Computed values

## LaGdSiO5 (space group P21/c)
a calculation of Ce³⁺'s light (r²SCAN+U ΔSCF and a learned potential's force constants) results
width of each of Ce³⁺'s two emission bands at 300 K: 350 meV

## monoclinic Al2CaO4 (space group P2_1/m)
a calculation of Ce³⁺'s light (r²SCAN+U ΔSCF and a learned potential's force constants) results
width of each of Ce³⁺'s two emission bands at 300 K: 270 meV

## monoclinic Al13Ca3Gd9N4O44Si7 (space group C2)
a calculation of Ce³⁺'s light (PBEsol ΔSCF and a learned potential's force constants) results
width of each of Ce³⁺'s two emission bands at 300 K: 265 meV

## triclinic Gd2LuO10Si2Y (space group P-1), site: Gd1
a calculation of Ce³⁺'s light (r²SCAN+U ΔSCF and a learned potential's force constants) results
width of each of Ce³⁺'s two emission bands at 300 K: 366 meV

## monoclinic AlLaO5Sr2 (space group P2_1/c)
a calculation of Ce³⁺'s light (r²SCAN+U ΔSCF and a learned potential's force constants) results
width of each of Ce³⁺'s two emission bands at 300 K: 247 meV

## Ca2Si5N8 (space group Cc)
a calculation of Ce³⁺'s light (PBEsol ΔSCF and a learned potential's force constants) results
width of each of Ce³⁺'s two emission bands at 300 K: 238 meV

## hexagonal FLaO3Si (space group P-62c)
a calculation of Ce³⁺'s light (r²SCAN+U ΔSCF and a learned potential's force constants) results
remark: in a strongly distorted host
width of each of Ce³⁺'s two emission bands at 300 K: 301 meV

## rhombohedral B2O6Sr3 (space group R-3c)
a calculation of Ce³⁺'s light (r²SCAN+U ΔSCF and a learned potential's force constants) results
width of each of Ce³⁺'s two emission bands at 300 K: 266 meV

## monoclinic Al2Ca2O7Si (space group P2_1)
a calculation of Ce³⁺'s light (r²SCAN+U ΔSCF and a learned potential's force constants) results
width of each of Ce³⁺'s two emission bands at 300 K: 253 meV